DFT results

PET-OMat-S (machine-learned potential) gives Al1 As2 In4 P3 (R3m) an atomic volume of 26.5 Å³/atom.
PET-OMat-S (machine-learned potential) predicts that O1 Zn1 (+1% uniaxial strain along [0001]) has an atomic volume of 12.4 Å³/atom. In the lab, unstrained O1 Zn1 (P63mc) shows a volume of 11.90 Å³/atom (293 K, diffraction).